Compound	Symmetry	Method	Result	experiment
Ni3Pb2S2	R-3m	r2SCAN meta-GGA	volume 17.9 Å³ per atom	volume 17.51 Å³/atom (diffraction)
Hg3Te2Se	C2	r²SCAN+rVV10	density 8.80 g/cm³; energy above competing phases 13 meV/atom; cohesive energy 1.84 eV/atom	-
ZnBr2	R-3m	r²SCAN+rVV10	volume 25.0 Å³ per atom	ZnBr2 (I41/acd): volume 29.42 Å³/atom (diffraction)
HfRe (310) surface	Pm-3m, No. 221	r2SCAN meta-GGA	surface energy 2.89 J/m²	-